Computed values

When tetragonal Pt₄CoNi [P4/nmm] (2:2 superlattice) is calculated with EAM (force field), the volume is 14 Å³/atom.
We ran DFT (PBEsol) on tetragonal LaLuV₂O₈ [I4̄m2] (1:1 superlattice) and found that its volume is 14 Å³/atom.
We ran SevenNet-0+D3(BJ) (machine-learned potential) on trigonal BaGaSb [P3m1] (remark: doubtful: it relaxed to a cell whose proportions differ from the given one's by over 8%) and found that its volume is 32 Å³/atom.
We ran HSE06 hybrid DFT on monoclinic Rh₂BiSbS₂ [P2₁] (2:2 superlattice) and found that its volume is 19 Å³/atom.
We ran HSE06 hybrid DFT on tetragonal CdSiN₂ [I4̄2d] and found that its volume is 12 Å³/atom.
When Sn2CdGeSeSTe2 [Pm] (1 + 1 superlattice) is calculated with rev-vdW-DF2, the volume is 28 Å³/atom.
When hcp Ru is calculated with r2SCAN meta-GGA, the volume is 13 Å³/atom. When it is measured, the volume is 13.57 Å³/atom (diffraction).
We ran HSE06 hybrid DFT on trigonal CrMoP₂ [P3̄m1] (3:3 superlattice) and found that its volume is 13 Å³/atom.
We ran DFT (PBEsol) on MgYCuAsP [P3m1] (1 + 1 superlattice) and found that its volume is 19 Å³/atom.
When orthorhombic RbKO₂ [Aem2] (1:1 superlattice) is calculated with WC, the volume is 20 Å³/atom.
When tetragonal TiTaCu [P4/nmm] is calculated with r2SCAN+SOC, the volume is 15 Å³/atom.